Comparing methods with experiment: lattice constant a

SrMg2N2 (P-3m1): calculated: r²SCAN 3.61 Å; GGA-PBEsol 3.605 Å; GGA-PBE 3.639 Å | lab: 3.622 Å
MnN2O6 (Pa-3): calculated: GGA-PBEsol 7.642 Å | lab: 7.527 Å (diffraction)
Mg4Rh7As6 (Im-3m): calculated: r²SCAN 8.085 Å | lab: 8.066 Å (X-ray diffraction)
ErNiSb (F-43m): calculated: GGA-PBE 6.363 Å | lab: 6.247 Å (half-Heusler, MgAgAs type); 6.271 Å (diffraction); 6.267 Å (polycrystal, powder X-ray diffraction)
GeO2 (P41212): calculated: LDA 4.842 Å | lab: 4.99 Å (α-cristobalite type)
Nb2CuC (P63/mmc): calculated: r²SCAN 3.13 Å | lab: 3.153 Å (powder, X-ray diffraction)
HfOs (Pm-3m): calculated: GGA-PBE 3.254 Å; GGA-PBEsol 3.219 Å | lab: 3.239 Å (CsCl type)
La2Zn17 (R-3m): calculated: GGA-PBE 9.139 Å; r²SCAN 9.023 Å; GGA-PBEsol 8.955 Å | lab: 9.132 Å (diffraction)
calcite-type FeCO3: calculated: GGA-PBE 4.717 Å; GGA-PBEsol 4.674 Å; MS2 4.515 Å; r²SCAN 4.704 Å; LDA 4.621 Å | lab: 4.72 Å (siderite)
Zn2VP2O9 (I4cm): calculated: PBE+U 9.049 Å | lab: 8.922 Å (tetragonal, powder XRD)
NdNi2Si2 (I4/mmm): calculated: GGA-PBEsol 3.965 Å | lab: 4.028 Å (diffraction); 4.019 Å (diffraction); 4.022 Å (diffraction)
YbAuSb (P63mc): calculated: r²SCAN 4.669 Å | lab: 4.452 Å (diffraction); 4.637 Å (diffraction)
YOs2Si2 (I4/mmm): calculated: GGA-PBEsol 4.123 Å; r²SCAN 4.168 Å; GGA-PBE 4.172 Å | lab: 4.135 Å (diffraction)
fluorite-type RaF2: calculated: HSE 6.4 Å | lab: 6.381 Å (fluorite type (C1))
PtS-type PtO: calculated: GGA-PBEsol 3.101 Å; r²SCAN 3.128 Å | lab: 3.04 Å (B17 type); 3.046 Å (tetragonal, PtS type); 3.05 Å (PtS type)
NdTe2 (P4/nmm): calculated: HSE 4.481 Å; PBE0 4.481 Å; GGA-PBEsol 4.431 Å; r²SCAN 4.518 Å; LDA 4.407 Å | lab: 4.377 Å (Cu2Sb type); 4.413 Å (diffraction)